Computed values

- wurtzite zinc monoxide: PET-OMat-S (machine-learned potential) volume 12.4 Å³/atom; vs lab value: volume = 11.90 Å³/atom (293 K, diffraction)
- Nb3Au [Pm-3n], +1% biaxial strain in the (110) plane, other dimensions held: HSE06 (remark: without LO-TO splitting) highest zone-center phonon frequency 187 cm-1